Calculated properties

crystal & symmetry & system & method & remark & highest Γ-point phonon frequency [cm^-1] & experiment \\
\hline
CdZnGe2Bi4 & I-4 & -3% biaxial strain in the (001) plane & MACE-MPA-0 (machine-learned potential) & without LO-TO splitting & 170 & - \\
Cd2Zn3Te5 & I-4m2 & - & r2SCAN meta-GGA & without LO-TO splitting & 190 & - \\
orthorhombic PbZnSe$_2$ & Pmn2$_1$ & - & PET-OMAD-S (machine-learned potential) & without LO-TO splitting & 223 & - \\
orthorhombic Ba$_2$Tl$_2$O$_5$ & Ima2 & biaxial ε$_∥$ = +2.4%, (001) plane & GGA-PBEsol & without LO-TO splitting & 538 & - \\
rhombohedral cadmium aluminum sulfide (CdAl$_2$S$_4$) & R-3m & at the lattice parameters of MgAl$_2$S$_4$ & vdW-DF3-opt2 & without LO-TO splitting & 579 & unstrained CdAl2S4 (I-4): highest zone-centre phonon = 446.9 cm⁻¹ (single crystal, Raman scattering at room temperature) \\
hexagonal Mo$_3$Ru$_5$ & P-6m2 & - & PET-OMAD-S (machine-learned potential) & without LO-TO splitting & 240 & - \\
monoclinic CsTlIn$_2$Cl$_4$ & P2/m & - & PET-OMat-S (machine-learned potential) & without LO-TO splitting & 146 & - \\
cubic TaCr$_2$Mn & F-43m & - & BEEF-vdW & without LO-TO splitting & 280 & - \\